Calculated properties

Measurements on ZrN (Fm-3m) at ambient pressure find an electron–phonon coupling constant of 0.67. GGA-PBEsol gives cubic zirconium(III) nitride (under 7.5 GPa pressure) an electron-phonon coupling parameter of 0.655 and a 300 K electron mean free path of 6.720 nm.
PET-OMat-S (machine-learned potential) gives TiTaC in P3m1, No. 156 a lowest optical phonon frequency at Γ (imaginary shown as negative) of 189.8 cm^-1.
optB88-vdW predicts that D022 niobium trialuminide (-2% [110] uniaxial strain) has a DOS near E_F (about ±0.2 eV) of 0.125 states/eV per atom.
Experimentally, TaN (P63/mmc) has a volume of 9.89 Å³/atom (diffraction). GGA-PBEsol gives TaN in P63/mmc a cell volume per atom of 10.6 Å^3/atom.
GGA-PBEsol gives Nb₂W₂CN in P4mm, No. 99 a DOS near E_F (about ±0.2 eV) of 0.351 states/eV per atom, a G_VRH of 175.8 GPa, a modulus of elasticity (Hill average) of 444.9 GPa, a C11 of 537.3 GPa, a C12 of 192.6 GPa and a C13 of 204.8 GPa.
GGA-PBEsol gives WNbC in R3m, No. 160 a C13 of 191.4 GPa, a C33 of 488.4 GPa, a C44 of 32.66 GPa, a ħω_p (directional average) of 5.864 eV, an unscreened plasma energy in the basal plane of 5.989 eV and a c-axis Drude plasma frequency of 5.607 eV.
PET-OMAD-S (machine-learned potential) predicts that Ba2SrHg3 in P-3m1 has a G_VRH of 14.85 GPa, a modulus of elasticity (Hill average) of 37.78 GPa, an ω_max(Γ) of the simulation cell of 92.25 cm^-1, a formation energy referenced to the Pm3̄m phases of SrHg and BaHg of 7.924 meV/atom, a VRH Poisson's ratio of 0.272 and a polycrystalline longitudinal sound velocity of 2.420 km s⁻¹.
mBJ gives KLiTe in P4/nmm, No. 129 a computed smallest direct gap of 4.008 eV.